Within DFT-r2SCAN, Co3NiPt5 (#107) is found to have a K0 of 230 GPa.
Hf3Te2 (#139) was studied in r2SCAN+rVV10, where its K0 equals 56 GPa.
Hg2Mo3I8 (#2) was studied in r2SCAN+rVV10, where its K0 equals 15 GPa.
Within DFT-r2SCAN, Re6RuCN2 (#187) is found to have a K0 of 407 GPa.
Within DFT-r2SCAN, KNaLa2Ag(BO3)3 (Ima2) is found to have a K0 of 87 GPa.
TaPt5Al (#123) was studied in DFT-r2SCAN, where its K0 equals 231 GPa.
Within r2SCAN+rVV10, Pb2PtSn3O12 (#13) is found to have a K0 of 180 GPa.
LuTa2B6 (R-3m) was studied in DFT-r2SCAN, where its K0 equals 271 GPa.
ScNb3S6 (P6322) was studied in DFT-r2SCAN, where its K0 equals 94 GPa.
Within r2SCAN+rVV10, Ag2MgCl4 (#227) is found to have a K0 of 46 GPa.
When HfTiO4 (columbite-type (alpha-PbO2), disordered cations, Pbcn) is measured, the bulk modulus is 147 GPa (ceramic, 300 K, high-pressure x-ray diffraction). HfTiO4 (P-1) was studied in DFT-r2SCAN, where its K0 equals 183 GPa.
AgMg2InO4 (P-3m1) was studied in DFT-r2SCAN, where its K0 equals 128 GPa.
Mg2Pt5Ge (#55) was studied in DFT-r2SCAN, where its K0 equals 190 GPa.
K2Ti5N7 (#166) was studied in DFT-r2SCAN, where its K0 equals 173 GPa.
Within DFT-r2SCAN, Hf3Os2Tl (#123) is found to have a K0 of 141 GPa.
Sc2Hf3B2C4 (#63) was studied in DFT-r2SCAN, where its K0 equals 193 GPa.